Task: estimate the rev-vdW-DF2 result for AgInClBr (Amm2) (-1.5% uniaxial strain along [100]).
Answer: direction-averaged hole mass mh (harmonic mean) 0.782 m₀

Q: What does PBEsol give for rutile-type tungsten(IV) oxide?
A: The lowest optical-branch frequency at the BZ center (negative for an imaginary mode) is 136.2 cm^-1.

Task: estimate the PET-OMat-S (machine-learned potential) result for Fe3Pt4Ni5 (Amm2).
Answer: G_VRH 87.73 GPa and VRH-averaged elastic modulus E 219.9 GPa

Q: What does MACE-MPA-0 (machine-learned potential) give for tetragonal BiTiSr2O6 (P4/mmm)?
A: The elastic stiffness coefficient c44 is 53.01 GPa, the ν (Hill average) is 0.260, the longitudinal acoustic velocity (polycrystalline average) is 6.038 km s⁻¹, the transverse elastic wave velocity in the polycrystal is 3.438 km s⁻¹ and the elastic Debye temperature θD is 467.1 K.

Q: What does PBE give for hexagonal CuLi4AsF3 (P6/mmm) (at 4.5 GPa)?
A: The DOS within ~0.2 eV of EF is 0.429 states/eV per atom.

Task: estimate the PBE result for FeNiGe2 (Pmc21) (-1.5% biaxial strain in the (001) plane).
Answer: DOS within ~0.2 eV of EF 0.742 states/eV per atom, spin polarization near the Fermi level -52.14 %, maximum spin magnetic moment on a single atom 1.205 μB, strain energy 3.049 meV atom⁻¹ and avg. in-plane stress (+ = tension) -2.348 GPa

Task: estimate the PBE result for Li5SbO5 (C2/m).
Answer: formation energy -1.82 eV atom⁻¹

Task: estimate the PBEsol result for monoclinic ordered MoS1.25Se0.75 (Pm) (-0.8% biaxial strain in the (001) plane).
Answer: computed VBM–CBM gap 0.71 eV

Task: estimate the LDA result for HfSnO4 (Cmmm) (+1.6% biaxial strain in the (100) plane).
Answer: direction-averaged hole mass mh (harmonic mean) 1.674 m₀, strain energy 9.972 meV atom⁻¹ and avg. in-plane stress (+ = tension) 8.281 GPa

Task: estimate the LDA result for cubic strontium titanium oxide (Pm-3m) (+0.5% uniaxial strain along [111]) (remark: without LO-TO splitting).
Answer: highest Γ-point phonon frequency 557 cm^-1
Measurements on unstrained SrTiO3 (cubic perovskite, Pm-3m) find a highest zone-centre phonon of 546.1 cm⁻¹ (single crystal, 300 K, FTIR reflectivity).

Task: estimate the PBEsol result for Sn3Sb (Pm) (on the lattice of Bi3Sb) (remark: doubtful).
Answer: average vF 7.347 10⁵ m/s

Task: estimate the PBE+U result for orthorhombic Mn2Fe2O7 (Fdd2).
Answer: cell parameter a 8.958 Å, b-axis length 19.28 Å and unit-cell edge length c 6.649 Å

Task: estimate the PBEsol result for hexagonal AlNb4C3 (P6_3/mmc) (-1.5% uniaxial strain along [1-100]).
Answer: cell parameter a 3.087 Å, unit-cell edge length c 24.23 Å, volumetric mass density 7.150 g/cm^3, average nearest-neighbor distance 2.255 Å, shortest C nearest-neighbour distance 2.134 Å and longest center-to-vertex distance in the C coordination polyhedron 2.236 Å
When unstrained AlNb4C3 (413 MAX phase, P63/mmc) is measured, a = 3.123, c = 24.109 Å. When unstrained AlNb4C3 (P63/mmc) is measured, the density is 6.98 g/cm³.

Task: estimate the r2SCAN result for ScLuBiAlO6 (R3).
Answer: computed Eg^dir 2.974 eV

Q: What does PBE+D3(BJ) give for rhombohedral ordered AlTe0.5Se0.5 (R3m)?
A: The direction-averaged hole mass mh (harmonic mean) is 0.327 m₀, the G_VRH is 17.05 GPa, the VRH-averaged elastic modulus E is 42.58 GPa, the elastic stiffness coefficient c11 is 80.86 GPa and the elastic stiffness coefficient c12 is 20.97 GPa.

Task: estimate the PBE result for trigonal Mg2PBr (P3m1) (-3.6% biaxial strain in the (0001) plane, other dimensions held).
Answer: lowest optical-branch frequency at the BZ center (negative for an imaginary mode) 75.40 cm^-1

Q: What does PBE give for Ho3Ni6Si2 (Im-3m)?
A: The V/N is 15.1 Å³/atom.

Task: estimate the rigid-ion Morse (force field) result for monoclinic ordered Ge0.5Sn0.5O2 (P2_1/c) (+1.6% biaxial strain in the (001) plane, other dimensions held) (remark: without LO-TO splitting).
Answer: highest Γ-point phonon frequency 873 cm^-1

Q: What does PBE give for rhombohedral ordered CuS0.5Se0.5 (R3m)?
A: The DOS within ~0.2 eV of EF is 0.802 states/eV per atom and the average vF is 4.760 10⁵ m/s.

Q: What does PBEsol give for monoclinic CoCuOS (Cm)?
A: The average Co-site bond length (first coordination sphere) is 2.230 Å.

Q: What does PBE give for a sheet of CdI2?
A: The cell parameter a is 4.326 Å, the average nearest-neighbor distance is 3.032 Å and the geometric thickness (center to center of the outermost atoms) is 3.437 Å.

Task: estimate the GW (G₀W₀@LDA) result for berndtite (tin(IV) sulfide) (P-3m1) (-3.6% uniaxial strain along [1-100]).
Answer: computed VBM–CBM gap 1.93 eV
Experiment gives unstrained SnS2 (hexagonal, P-3m1) a band gap of 2.3 eV.

Q: What does CHGNet 0.3.0 (machine-learned potential) give for SnGeSi (Imm2) (-1.6% biaxial strain in the (100) plane) (remark: doubtful: it relaxed to a cell whose proportions differ from the given one's by over 8%)?
A: The V/N is 26.2 Å³/atom.

Task: estimate the PBEsol result for trigonal GeSi5 (P3m1).
Answer: formation energy 0.01 eV atom⁻¹